DFT results

MS0 predicts that Mo2PbBaO6 (Fm-3m, No. 225) has a formation energy of -2.04 eV atom⁻¹.
vdW-DF2 gives KBrCl2 (R-3m, No. 166) (fixed RbBrCl2 cell) a calculated energy gap of 1.73 eV.
vdW-DF3-opt2 predicts that sodium metagallate (NaGaO2) (R-3m, No. 166) has a volume of 10.4 Å³/atom. Measurements on NaGaO2 (Pna21) find a volume of 13.12 Å³/atom (diffraction).
LDA gives tetragonal AgCsCl2 a formation energy of -1.49 eV atom⁻¹.
HLE16 gives Zn4SiGeO8 (F-43m) an ε∞ (isotropic average) of 3.348, a long-wavelength index of refraction (isotropic average) of 1.830 and a Δn (ne − no) of 0.000.
LDA (VWN) gives HfNb2Mo5 (I4/mmm) a density of states within about 0.2 eV of the Fermi energy of 0.706 states/eV per atom.
GGA-PBEsol predicts that Mo3W2Nb4 (P-3m1, No. 164) (remark: without LO-TO splitting) has a maximum zone-center phonon frequency (no LO-TO splitting) of 248 cm⁻¹.
HSE gives Rh2PtIn (I4/mmm) a calculated energy gap of 0.00 eV.